Task: estimate the HSE06 result for RaAs8 [P-1].
Answer: computed band gap 0.99 eV

Task: estimate the HSE06 result for ordered Hg0.5Zn0.5O [R-3m].
Answer: computed band gap 2.38 eV

Q: What does HSE06 give for InYN2 [Pnma]?
A: The computed band gap is 1.73 eV.

Task: estimate the HSE06 with spin-orbit coupling result for TiSe2O6 [P2_1/c].
Answer: computed band gap 4.03 eV

Q: What does G0W0 with spin-orbit coupling give for InMg2SbN4 [Pc]?
A: The computed band gap is 2.62 eV.

Task: estimate the r2SCAN+rVV10 result for Zn4KP3 [R-3m].
Answer: computed band gap 0.68 eV

Task: estimate the DD-r2SCANH with spin-orbit coupling result for SnGa4O7 [Pmn2_1].
Answer: computed band gap 5.10 eV

Q: What does DD-RSH-CAM with spin-orbit coupling give for SrGe2O5 [Pbam]?
A: The computed band gap is 5.69 eV.

Task: estimate the HSE06 result for Cd3Br2 [Fddd].
Answer: computed band gap 1.38 eV

Task: estimate the DD-r2SCANH with spin-orbit coupling result for baddeleyite-type LuOF.
Answer: computed band gap 8.08 eV

Task: estimate the HSE06 result for FeBaF4 [Cmc2_1].
Answer: computed band gap 4.01 eV

Q: What does G0W0 with spin-orbit coupling give for Be2MgSe3 [Cc]?
A: The computed band gap is 4.29 eV.

In experiments on Mg2PN3 (Cmc21), the band gap is 5.0 eV (powder, diffuse reflectance).
Q: What does an optimally tuned hybrid give for Mg2PN3 [Cmc21]?
A: The computed band gap is 5.96 eV.

Q: What does HSE06 give for ScNaSi2O6 pyroxene?
A: The computed band gap is 7.08 eV.

Q: What does DD-r2SCANH with spin-orbit coupling give for Ra3MoO6 [Fm-3m]?
A: The computed band gap is 3.89 eV.

Task: estimate the HSE06 result for Ca6SnO8 [Fm-3m].
Answer: computed band gap 4.91 eV

Task: estimate the HSE06 result for RhLiS2 [P-3m1].
Answer: computed band gap 1.95 eV

Q: What does HSE06 give for PbK2O3 [Cmc2_1]?
A: The computed band gap is 2.74 eV.

Q: What does r2SCAN give for Nb4RbO5F [P4/mmm]?
A: The computed band gap is 0.00 eV.

Task: estimate the r2SCAN result for Ni7GdO12 [Im-3].
Answer: computed band gap 0.00 eV

In experiments on NbLiO3 (phase not stated), the band gap is 4.19 eV (6 K, indirect, optical absorption).
Task: estimate the HSE06 result for ilmenite-type NbLiO3 [R-3].
Answer: computed band gap 5.42 eV

Task: estimate the r2SCANh result for MoHgN2 [P6_3mc].
Answer: computed band gap 0.00 eV

Q: What does r2SCANh give for NbSr3O6 [P2_1/c]?
A: The computed band gap is 0.35 eV.

Experimentally, BiTeCl (P63mc) has a band gap of 0.7 eV (polar hexagonal layered, optical spectroscopy).
Q: What does G0W0 with spin-orbit coupling give for BiTeCl [P6_3mc]?
A: The computed band gap is 1.18 eV.